## Mg2KInS4 [I-42m], at the lattice parameters of Mg2AgInS4
PBEsol results
remark: without LO-TO splitting
highest optical phonon frequency at Γ: 403 cm⁻¹

## chalcopyrite CdGeP2, -0.5% uniaxial strain parallel to [001]
PBEsol results
remark: without LO-TO splitting
highest optical phonon frequency at Γ: 379 cm⁻¹

## ordered Nb2.5Ta0.5Sn [P-4m2]
PET-OMAD-S (machine-learned potential) results
remark: without LO-TO splitting
highest optical phonon frequency at Γ: 207 cm⁻¹

## CrB-type YSi [Cmcm], +1.6% uniaxial strain along [100]
HSE06 results
remark: without LO-TO splitting
highest optical phonon frequency at Γ: 350 cm⁻¹

## KNa2VO4 [I-42m], at 5 GPa
PET-MAD-S 1.6 (machine-learned potential) results
remark: without LO-TO splitting
highest optical phonon frequency at Γ: 846 cm⁻¹

## Na2TeO4 [I-42m]
r²SCAN+D3(BJ)-ATM results
remark: without LO-TO splitting
highest optical phonon frequency at Γ: 802 cm⁻¹

## 8H-SiC [P63mc], -3% uniaxial strain along [1-100]
r2SCAN results
remark: without LO-TO splitting
highest optical phonon frequency at Γ: 979 cm⁻¹
observed: unstrained SiC (3-layer polytype, F-43m): highest zone-centre phonon = 795 cm⁻¹ (Raman)

## ordered Mg0.25Hg0.75S [P3m1]
HSE06 results
remark: without LO-TO splitting
highest optical phonon frequency at Γ: 350 cm⁻¹